DFT results

Pt4Co2Cu2Fe (Cm) | PBEsol | density of states within about 0.2 eV of the Fermi level 0.883 states/eV per atom | spin polarisation near the Fermi level -56.91 % | largest spin moment on one atom 2.908 μB
Ga4Mn (Im-3m), -1% (110) biaxial strain | r2SCAN (remark: not the ground state) | density of states within about 0.2 eV of the Fermi level 0.280 states/eV per atom | spin polarisation near the Fermi level 66.46 % | largest spin moment on one atom 1.108 μB | orbital moment of the most magnetic element -0.005 μB | energy relative to the unstrained cell 2.375 meV/atom | mean in-plane stress, positive in tension -2.260 GPa; vs experiment: Ga4Mn (Im-3m): ordered moment 0.8 μB (for Mn, at 1.5 K, by neutron powder diffraction, on a polycrystal)
MoTaS4 (P-6m2), -0.5% uniaxial strain along [0001] | r2SCAN+rVV10 | density of states within about 0.2 eV of the Fermi level 0.389 states/eV per atom | energy relative to the unstrained cell 0.133 meV/atom | uniaxial stress, positive in tension -0.276 GPa
Nb2MoSe4Te2 (P3m1), -0.5% uniaxial strain along [1-100] | r2SCAN+rVV10 | density of states within about 0.2 eV of the Fermi level 0.754 states/eV per atom | energy relative to the unstrained cell 0.293 meV/atom | uniaxial stress, positive in tension -0.631 GPa
anti-CdI2-type dititanium monoxide (P-3m1), ε_[0001] = +1%, uniaxial | revTPSS | density of states within about 0.2 eV of the Fermi level 0.364 states/eV per atom | mean Fermi velocity 3.906 10⁵ m/s
PtSeTe (C2/m) | LDA | density of states within about 0.2 eV of the Fermi level 0.393 states/eV per atom
Cu2InSb (P21/m) | HSE06 | density of states within about 0.2 eV of the Fermi level 0.265 states/eV per atom
Mg5Pd4Pt (P4/mmm), +3.38% shear strain between [100] and [001] | PBEsol (remark: doubtful) | density of states within about 0.2 eV of the Fermi level 0.250 states/eV per atom
Ca3Ga4Si2 (C2/m), -2% uniaxial strain along [100] | r2SCAN | density of states within about 0.2 eV of the Fermi level 0.269 states/eV per atom | energy relative to the unstrained cell 2.663 meV/atom | uniaxial stress, positive in tension -1.880 GPa
Ti3SnC2Se2 (P3m1) | N12 | density of states within about 0.2 eV of the Fermi level 0.420 states/eV per atom
PdHf2N (Cmcm) | r2SCAN+D3(BJ) | density of states within about 0.2 eV of the Fermi level 0.606 states/eV per atom
RuCo5Al4 (P4/mmm), at 5 GPa | PBEsol | density of states within about 0.2 eV of the Fermi level 0.692 states/eV per atom | spin polarisation near the Fermi level 23.23 % | largest spin moment on one atom 0.714 μB
Pt2Mo (Immm), -1% (010) biaxial strain | r2SCAN | density of states within about 0.2 eV of the Fermi level 0.587 states/eV per atom | mean Fermi velocity 5.642 10⁵ m/s | energy relative to the unstrained cell 4.081 meV/atom | mean in-plane stress, positive in tension -4.525 GPa
AlRuSr2O6 (Fm-3m), -1% (001) biaxial strain | PBEsol (remark: not the ground state) | density of states within about 0.2 eV of the Fermi level 0.325 states/eV per atom | spin polarisation near the Fermi level 9.66 % | largest spin moment on one atom 1.155 μB | energy relative to the unstrained cell 2.628 meV/atom | mean in-plane stress, positive in tension -3.538 GPa
PtP (R-3m) | rev-vdW-DF2 | density of states within about 0.2 eV of the Fermi level 0.562 states/eV per atom | mean Fermi velocity 5.876 10⁵ m/s
ScIr2Hf (Fm-3m) | LDA | density of states within about 0.2 eV of the Fermi level 0.754 states/eV per atom | mean Fermi velocity 5.036 10⁵ m/s